First-principles data

PBEsol predicts that γ-N3Nb4 ((001) biaxial strain, ε = -2.4%) has a density of electronic states g(E) within roughly 0.2 eV on either side of the Fermi level of 0.371 states/eV per atom.
In the lab, Ce2SnS5 (Pbam) shows an ordered moment of 1.15 μB (for Ce, in the basal plane, 1.8 K, SQUID magnetometry). PBEsol predicts that Ce2SnS5 (Pbam) has a max. atomic spin moment m_s of 0.605 μ_B.